Simulation summary

1. zinc-blende copper(I) iodide, +1% (111) biaxial strain: GFN1-xTB (tight binding) mean atomic volume 30 Å³/atom; vs observed: unstrained CuI (F-43m): volume = 27.74 Å³/atom (diffraction)